First-principles data

We ran r²SCAN+DMFT at 600 K with a fixed double counting on Fe3NiP2 [Pmc21] and found that its share of the density of states projected onto magnetic ions at the poorer gap edge in dynamical mean-field theory (0 if there is no gap or a wide band sets it) is 0.00 % and its average long-lived magnetic moment of the Fe atoms from DMFT is 0.58 Bohr magnetons. When Mg₃Ni₇As₄ [No. 12] is calculated with r²SCAN, the shear modulus G is 43 GPa and the Young's modulus is 117 GPa. When AuInTe2 [I-42m] is calculated with r²SCAN+rVV10, the heat of formation is -0.28 eV/atom. We ran r²SCAN on AgCd2F5 [P3m1] and found that its volume is 14.8 Å3/atom. We ran r²SCAN on Sr₃Ni₄Zn₄ [No. 71] and found that its bulk modulus is 64 GPa. When Li₂Nd₃In₄ [No. 12] is calculated with r²SCAN, the volume is 25.9 Å3/atom. When MgSO4 [Cmcm] is calculated with r²SCAN, the bulk modulus is 77 GPa. In experiments on it, the bulk modulus is 64.11 GPa (neutron powder diffraction to 6.4 GPa at room temperature). We ran r²SCAN on the (303̄2) surface of YbPtIn [No. 189] and found that its workfunction is 3.59 eV. We ran r²SCAN on Pu₂O₂S (plutonium(III) oxysulfide) [No. 164] and found that its heat of formation is -3.12 eV/atom. We ran r²SCAN on Pt₂Sc₂O₇ [No. 227] and found that its mean linear thermal expansion coefficient at room temperature within the full quasi-harmonic approximation (r2SCAN) is 7.6 10⁻⁶/K and its fraction of the positive contribution to thermal expansion canceled by modes with negative Grüneisen parameters at room temperature (r2SCAN) is 0.00 %. We ran r²SCAN on TaVO₅ [No. 62] and found that its heat of formation is -2.83 eV/atom. We ran r²SCAN on SrCu₂O₃ [No. 65] and found that its mass density is 5.51 g/cm3, its energy above the convex hull of competing phases is 8 meV atom⁻¹ and its cohesive energy (E_coh) is 4.56 eV/atom. When FeCo₅Ga₂ [No. 123] is calculated with r²SCAN, the bulk modulus is 189 GPa. When In2AsP [P-4m2] is calculated with r²SCAN+rVV10, the bulk modulus is 65 GPa. We ran r²SCAN on the (100) surface of Fe₅Co [No. 65] and found that its surface energy is 2.60 J/m². When NiRh2O4 [I41/amd] is calculated with r²SCAN, the mass density is 7.12 g/cm3, the energy above the convex hull of competing phases is 44 meV atom⁻¹ and the cohesive energy (E_coh) is 4.77 eV/atom. We ran HSE on CdGaSbTe [No. 31] and found that its volume is 31.9 Å3/atom. We ran r²SCAN on Co₂Ge (dicobalt germanide) [No. 62] and found that its volume is 11.3 Å3/atom. When spinel magnesium chromite is calculated with r²SCAN, the heat of formation is -2.64 eV/atom. When MgCr2O4 (Fd-3m) is measured, the formation enthalpy is -1777.8 kJ/mol (spinel, 298 K). We ran r²SCAN on YPtCu [No. 62] and found that its shear modulus G is 27 GPa and its Young's modulus is 76 GPa. We ran r²SCAN on ScPt₂B [No. 180] and found that its heat of formation is -1.01 eV/atom. We ran r²SCAN on Mn3As [Cmcm] and found that its largest atom-resolved magnetic moment is 4.00 Bohr magnetons, its magnetization is 0.00 T and its unsigned degree of spin polarisation at EF is 0.00 %. We ran r²SCAN on Zr₂Fe₃Al [No. 194] and found that its volume is 15.3 Å3/atom. We ran r²SCAN on Mn₃Co₄Ge [No. 166] and found that its mass density is 8.55 g/cm3, its energy above the convex hull of competing phases is 31 meV atom⁻¹, its cohesive energy (E_coh) is 4.26 eV/atom and its D(EF) is 0.55 per eV per atom. We ran r²SCAN on the (10-14) surface of Sr2NI [R-3m] and found that its surface energy is 0.33 J/m². We ran r²SCAN on α-aluminum fluoride and found that its shear modulus G is 70 GPa and its Young's modulus is 140 GPa. We ran r²SCAN on the (022̄7) surface of K₂LiAlH₆ [No. 166] (remark: may be polar) and found that its surface energy is 0.45 J/m². We ran r²SCAN+rVV10 on the (110) surface of Ca₃PBr₃ [No. 221] and found that its surface energy is 0.62 J/m². We ran r²SCAN on BaPt₂As₂ [No. 139] and found that its shear modulus G is 41 GPa and its Young's modulus is 109 GPa. We ran r²SCAN on KSbO3-type La₃Ir₃O₁₁ and found that its volume is 12.6 Å3/atom. In experiments on it, the volume is 12.60 Å³/atom (diffraction). We ran r²SCAN on the (001) surface of ScMgCo₄B₄ [No. 123] (NSP calculation) and found that its workfunction is 3.18 eV. When CrRu [P63/mmc] is calculated with r²SCAN, the heat of formation is 0.20 eV/atom.